First-principles data

tetragonal AlCuSiTe4 (I-4, #82)
functional: r²SCAN+rVV10
bulk modulus B: 43 GPa

rhombohedral Au2Ba4Br (R-3m, #166)
functional: r²SCAN+rVV10
remark: the magnetic order is undecided
site magnetic moment (max.): 0.04 Bohr magnetons
μ_0M_s: 0.03 T
magnitude of the spin polarization at the Fermi level: 39 %

monoclinic Ti3O5 (trititanium pentaoxide) (C2/m, #12)
functional: HSE06
net magnetic moment μ: 0.00 Bohr magnetons per atom

monoclinic Ti5Mg2N8 (C2/m, #12)
functional: HSE06
theoretical E_g^dir: 1.19 eV

Pb3Ru3O10 (Imm2)
functional: r2SCAN
bulk modulus B: 144 GPa

Hf18Si19 (P-4m2)
functional: LDA
net magnetic moment μ: 0.00 Bohr magnetons per atom

BaCuAl (P213)
functional: r2SCAN
formation energy per atom: -0.21 eV atom⁻¹

cubic Cs2SiI6 (Fm-3m, #225), (110) surface plane
functional: r2SCAN
γ_surf: 0.10 J/m^2

YPtSb (F-43m)
functional: HSE06
theoretical E_g^dir: 0.79 eV
theoretical fundamental gap including spin–orbit effects: 0.57 eV
measured: band gap = 0.16 eV (high-temperature resistivity)

trigonal Ac2O2S (P-3m1, #164)
functional: r2SCAN
bulk modulus B: 94 GPa

orthorhombic ZnMg3O4 (Cmmm, #65)
functional: HSE06
mean atomic volume: 9.4 Å3/atom

Y12O12(CN2)4TeSe (P2/m)
functional: r²SCANh
mean atomic volume: 15.0 Å3/atom